Simulation summary

GaIn3O6 (No. 146) | GLLB-SC (remark: doubtful) | hole effective mass (harmonic mean over directions): 2.061 mₑ
cubic PbTiO3 (Pm-3m), at 4 GPa | PBE0 | calculated minimum direct band gap: 3.400 eV
W2Ta (No. 69), uniaxially strained by -0.75% along [010] | PET-OMAD-S (machine-learned potential) | E_strain: 0.750 meV atom⁻¹ | axial stress under uniaxial loading (tensile positive): -1.890 GPa
Ni5Co4Fe2Mn (No. 47), uniaxially strained by +2.4% along [001] | vdW-DF | DOS within ~0.4 eV of EF: 1.009 states/eV per atom | spin polarization near the Fermi level: -22.88 % | highest spin moment of any atom: 2.751 μ_B
GaPtMn (No. 216) | PBE (remark: not the ground state) | formation energy: -0.37 eV atom⁻¹
VPdTe2S2 (P2/m) | PET-OMat-S (machine-learned potential) | bulk modulus B: 33 GPa
WMoTe4, 2D sheet, isotropic in-plane strain of +1.5% | r2SCAN | IP: 4.97 eV
KO3Cl (No. 62), [001], [100] shear strain component = +4.5% | PBE (remark: doubtful) | hole effective mass (harmonic mean over directions): 7.579 mₑ
SnCo3W3GeSi2 (No. 6) | WC (remark: doubtful: it includes the strain energy of another functional's geometry) | formation energy: -0.03 eV atom⁻¹
gamma-Ge3N4 (Fd-3m) | SevenNet-0 (machine-learned potential) | ΔE (vs. P63/m phase): 109.7 meV atom⁻¹
CrCS (No. 31), +0.8% (001) biaxial strain | PBEsol | longest S bond length in the first coordination shell: 1.719 Å | (001) out-of-plane strain: -0.448 %
coccinite (mercuric iodide), +2.4% (001) biaxial strain | PBE+D3(BJ) | calculated E_gap: 0.98 eV [experimental value: unstrained HgI2 (tetragonal (red), P42/nmc): band gap = 2.1 eV (single crystal)]
Y2In (P63/mmc) | PBEsol | calculated E_gap: 0.00 eV
Ga4NPAs2 (I-4), +1% biaxial strain in the (001) plane | HSE06@PBE | calculated E_gap: 1.07 eV
cubic SRO (No. 221) | LDA | DOS within ~0.2 eV of EF: 0.822 states/eV per atom | spin polarization near the Fermi level: 11.38 % | highest spin moment of any atom: 0.599 μ_B [experimental value: SrRuO3 (Pnma): ordered moment = 1.4 μB (for Ru, at a low temperature, by neutron diffraction, on a powder)]
Tl2Cs2Br3Cl3 (No. 42) | LDA | atomic volume: 34.3 Å³/atom
Na4SnS4 (sodium tetrathiostannate) (No. 114), uniaxially strained by -2% along [110] | r2SCAN | calculated minimum direct band gap: 2.553 eV
SnMo3S8 (No. 187), -0.5% (0001) biaxial strain | r2SCAN+D3(BJ) | E_strain: 0.913 meV atom⁻¹ | average of the two in-plane principal stresses (tension taken as positive): -1.390 GPa
RbK5Br6 (C2/m) | PBE0 | calculated minimum direct band gap: 6.382 eV
SnGeSi (Cm), +0.8% biaxial strain in the (100) plane | optB88-vdW | DOS within ~0.4 eV of EF: 0.122 states/eV per atom | E_strain: 1.099 meV atom⁻¹ | average of the two in-plane principal stresses (tension taken as positive): 0.816 GPa
delta′-LiAl3 (Pm-3m) | r2SCAN | DOS within ~0.2 eV of EF: 0.292 states/eV per atom | avg. Fermi velocity vF: 12.59 10⁵ m/s
Bi4AuSn4Cu (No. 5), +2.4% (001) biaxial strain | PBE | atomic volume: 28.7 Å³/atom
CsCl-type LaMg | r2SCAN | atomic volume: 31.6 Å³/atom [experimental value: volume = 31.17 Å³/atom (diffraction)]
SnSi3O8 (Immm), +1.5% biaxial strain in the (010) plane | HSE06 | calculated E_gap: 5.18 eV
SnSi2O6 (No. 21) | HSE06@PBE | calculated E_gap: 5.15 eV
Ti2ScKO6 (No. 25) | MACE-MPA-0 (machine-learned potential) (remark: without LO-TO splitting) | highest optical phonon frequency at Γ: 765 cm-1
NbO2 (niobium dioxide) (No. 164) | PBE+D3(BJ) (remark: doubtful: the cell is unstable against strain in DFT) | elastic modulus C11: 4.70 GPa | elastic modulus C12: 332.2 GPa | elastic modulus C13: 18.49 GPa | elastic modulus C33: 45.19 GPa | elastic modulus C44: 8.14 GPa
Mn2Sc2N3Cl3 (No. 187) | RPBE (remark: doubtful: it includes the strain energy of another functional's geometry) | formation energy: -0.90 eV atom⁻¹
Sn3Ge5C2 (No. 44) | PBE | lattice constant a: 3.905 Å | b: 3.914 Å | c lattice constant: 28.67 Å | crystal density: 5.633 g cm⁻³ | mean NN distance: 2.348 Å | smallest first-neighbour distance of germanium: 2.191 Å
Ru2RhCo (P2/m) | MACE-MPA-0 (machine-learned potential) | formation energy: 0.15 eV atom⁻¹
CuMg4O5 (No. 139), -2% (001) biaxial strain | PBEsol | atomic volume: 9.1 Å³/atom
Ag2S (silver sulfide) (No. 63), +1.2% (100) biaxial strain | PBEsol | atomic volume: 19.6 Å³/atom [experimental value: unstrained Ag2S (P21/c): volume = 18.90 Å³/atom (diffraction)]